At the GGA-PBEsol level, trigonal Se in P3121 shows an atomic volume of 24 Å^3/atom. When it is measured, the volume is 27.10 Å³/atom (diffraction).

At the HSE06 hybrid DFT level, post-perovskite MgGeO3 (-1% biaxial strain parallel to (100)) shows a strong optical absorption onset E_onset at 10 μm⁻¹ of 6.128 eV, a R(589 nm) of 8.757 %, a refractive index at a wavelength of 589 nm of 1.841, a k at 589 nm of 0.000, a refractive index at a wavelength of 193 nm of 2.081 and a k at 193 nm of 0.185. Experiment gives unstrained MgGeO3 (phase not stated) a refractive index of 1.755 (at 589 nm, middle principal value).

According to optB88-vdW, NbMoN2 in R-3m (at 6 GPa) has an electronic DOS in a window of about ±0.2 eV centered on the Fermi energy of 0.684 states/eV per atom and an average Fermi velocity of 5.116 10⁵ m/s.

According to PBEsol+DMFT, Nb3CrN4 in R-3m has a computed band gap of 0.0 eV.